Ba3SiSe (#156) by PET-OMat-S (machine-learned potential) -> V/N 41.4 Å³/atom
Sr2TiSnO6 (#127) by rigid-ion Morse (force field) -> V/N 12.7 Å³/atom
Ta5AlSiC3 (R3m) by DFT (PBEsol) -> V/N 13.2 Å³/atom
La2ScAlO6 (#148), (0001) biaxial strain, ε = +0.8% by DFT (PBE) -> V/N 12.5 Å³/atom
CSi11 (#8) by DFT (PBE) -> V/N 18.5 Å³/atom
2H-ScCuO2 (#194) by DFT (PBEsol) -> V/N 12.5 Å³/atom [observed: volume 12.78 Å³/atom (200 K, diffraction)]
MoVN2 (#123), at a pressure of 5 GPa by PET-OMAD-S (machine-learned potential) -> V/N 9.1 Å³/atom
PbSrSn2O6 (#187), at a pressure of 1.5 GPa by DFT (PBEsol) -> V/N 14.7 Å³/atom